Computed values

DFT-r2SCAN predicts that Li6BeO4 (P63mc) has an E_form of -2.15 eV per atom. r2SCAN+rVV10 gives a (01-12)-oriented LiTaI6 surface (R-3, No. 148) a surface energy γ of 0.18 J/m^2. DFT-r2SCAN predicts that BaNd2MnSeS4 (Pnma, No. 62) has a mass per unit volume of 4.96 g cm⁻³ and an energy above the lowest-energy combination of other phases of 25 meV per atom. DFT-r2SCAN gives KBaTiTaO6 (R3m, No. 160) a mass per unit volume of 6.47 g cm⁻³, an energy above the lowest-energy combination of other phases of 12 meV per atom and a cohesive energy E_c of 6.41 eV per atom. the Bethe-Salpeter equation (on r2SCAN's bands) predicts that Li6NiSc2O7 (P-1, No. 2) has an E_b^BSE (lowest singlet exciton) of 2.334 eV, a ΔE_ST of 961.2 meV, an oscillator strength of the first bright exciton along its strongest polarization direction of 0.6 per nm³, a total oscillator strength f_tot of the first bright exciton of 0.19 per nm³, an E(first non-dark singlet) − E(S_1) of 1726 meV and an energy offset ΔE of the lowest optically bright exciton from the lowest singlet state of 2225 meV. QSGW predicts that TiO2 (titanium dioxide) (Fd-3m, No. 227) has a QSGW direct band gap of 7.25 eV. Experiment gives TiO2 (anatase, I41/amd) a smallest direct gap of 3.98 eV (experiment quoted from earlier work). r2SCAN+U predicts that a (20-1)-oriented Bi2MnTiO6 surface (P1, No. 1) has a surface energy γ of 0.67 J/m^2. r2SCAN's bands fitted to HSE06's (with spin-orbit coupling) predicts that LiInSb4 (F222, No. 22) (temperature: 600, bands: hse06, carriers: electrons, doping: 19) has a band gap used in the calculation (HSE06 with spin-orbit coupling) of 1.17 eV.